Simulation summary

- Ni3CuNb8 in C2/m: GGA-PBEsol lowest Γ-point phonon frequency excluding acoustic modes (imaginary reported as negative) 103.7 1/cm
- Ti9O17 in P-1, -2% biaxial strain in the (010) plane: r²SCAN length of lattice vector a 5.406 Å, unit cell dimension b 7.188 Å, lattice constant c 14.44 Å, calculated density 4.393 g/cm3, ⟨dNN⟩ 1.898 Å, shortest O–neighbor distance in the first coordination shell 1.821 Å; vs expt.: Ti9O17 (P-1): a = 5.524 Å (X-ray diffraction, on the paper's own axes)